- hexagonal Ni2In: r2SCAN meta-GGA density 9.412 g/cm³, mean distance to the nearest neighbour 2.508 Å, lattice constant a 4.269 Å, lattice constant c 5.191 Å, mean distance from the Ni site to its first shell of neighbours 2.717 Å; vs measured: a = 4.179, c = 5.131 Å (Ni2In type, β form)
- ordered Ga0.5Al1.5O3 (R3), +1.6% isotropic strain within the (0001) plane: HSE06@PBE computed smallest direct gap 5.903 eV; vs measured: Ga0.5Al1.5O3 (alloy, R-3c): band gap = 7.88 eV (film, XPS energy-loss onset)
- ordered CsSnCl1.5Br1.5 (Pmmm): PBE+D3 volume 37 Å³/atom
- Ba3MnO5 (I4/mcm): PBE+U lattice constant a 7.289 Å, lattice constant c 12.02 Å
- SbGaSe2Te (Cm), +1% isotropic strain within the (100) plane: PBE+D3(BJ) (remark: doubtful) density of states within about 0.2 eV of the Fermi level 0.167 states/eV per atom
- marcasite-type RuAs2 (Pnnm), +2% isotropic strain within the (001) plane: r2SCAN meta-GGA volume 17 Å³/atom; vs measured: unstrained RuAs2 (Pnnm): volume = 16.61 Å³/atom (diffraction)
- NiTiF6 (Fm-3m), cell parameters taken from NiZrF6: B3LYP largest spin moment on one atom 1.830 μB
- cubic SrTiO3 (Pm-3m), +2% uniaxial strain along [110]: GW (G0W0@PBE) computed band gap 3.2 eV; vs measured: unstrained SrTiO3 (Pm-3m): band gap = 3.2 eV (bulk)
- CuBiS2 (R-3m): DFT-LDA computed band gap 0.1 eV; vs measured: CuBiS2 (Pnma): band gap = 1.65 eV (approximate value)
- LiLaZn4Ge4 (P4mm), cell parameters taken from LiLaAu4Ge4: DFT (PBEsol) mean distance to the nearest neighbour 2.664 Å, mean distance from the Zn site to its first shell of neighbours 2.594 Å
- HfTa3 (Cmmm), uniaxially strained by -1.5% along [001]: DFT (PBEsol) density of states within about 0.2 eV of the Fermi level 1.480 states/eV per atom, energy relative to the unstrained cell 2.043 meV/atom, uniaxial stress, positive in tension -2.224 GPa
- MgLiSn (F-43m): r2SCAN meta-GGA lowest optical phonon at the zone centre (negative if imaginary) 152.8 cm⁻¹
- HfMoN2 (C2/m): PW91 (remark: doubtful: it includes the strain energy of another functional's geometry) energy of formation -0.9 eV/atom
- Ni6GaSi (P4/mmm): r2SCAN meta-GGA density of states within about 0.2 eV of the Fermi level 0.894 states/eV per atom
- ordered AlP0.75As0.25 (Amm2), -3.6% isotropic strain within the (001) plane: DFT (PBE) energy relative to the unstrained cell 23.19 meV/atom, mean in-plane stress, positive in tension -4.984 GPa
- RuCo2Si6 (P-3m1): SevenNet-l3i5 (machine-learned potential) energy of formation -0.4 eV/atom
- MoS3, sheet, +1.5% uniaxial strain along a shortest lattice vector: HSE06 hybrid DFT (remark: doubtful: the cells may differ in a second way, such as a distortion that only some of them made, so their differences needn't come from the stated change) electron affinity 5.2 eV
- Ca2FeNiO5 (Ima2): PBE+U net moment 0.7 μB/atom
- KYF4 (R-3m), uniaxially strained by -2.4% along [11-20]: DFT (PBEsol) computed smallest direct gap 7.240 eV
- ordered W0.5Mo0.5SeTe (Imm2): DFT (PBE) mean electron mass 0.50 m_e
- ordered Ga0.5In0.5Sb (P3m1): DFT (PBEsol) volume 32 Å³/atom
- In4NPAs2 (P1), P1 order with 50% unlike pairs: AM05 energy of formation -0.1 eV/atom
- Sc2InAl3N6 (Amm2), -2% isotropic strain within the (001) plane: PET-OMAD-S (machine-learned potential) volume 10 Å³/atom
- ordered In0.5Al0.25Ga0.25N (P3m1): DFT (PBEsol) mean electron mass 0.10 m_e
- In2TeS (P2/m): DFT (PBEsol) (remark: doubtful: it includes the strain energy of another functional's geometry) energy relative to the Pmn21 order -1.256 meV/atom
- ordered CdS0.4Se0.4Te0.2 (Imm2): DFT (PBEsol) (remark: doubtful: the gap is so narrow that the bands may be inverted) mean electron mass 0.06 m_e
- ordered Ta0.5Nb0.5Si0.5Ge0.5 (Pmm2), under 3 GPa pressure: DFT (PBE) density of states within about 0.2 eV of the Fermi level 0.365 states/eV per atom
- ordered Ga0.75Al0.25P0.5As0.5 (P-4m2): DFT (PBEsol) energy of formation -0.4 eV/atom
- Cu4SnP10 (R3m): MACE-MPA-0 (machine-learned potential) energy of formation -0.1 eV/atom
- Mo2S3Se, sheet: r2SCAN meta-GGA mean electron mass 0.45 m_e
- VFeC (P3m1), -0.8% uniaxial strain along [0001]: PW91 net moment 0.4 μB/atom
- RbMgScN2 (P-4m2): DFT-LDA elastic constant C13 15.56 GPa, elastic constant C33 77.97 GPa, elastic constant C44 1.51 GPa, Poisson's ratio (Hill average) 0.340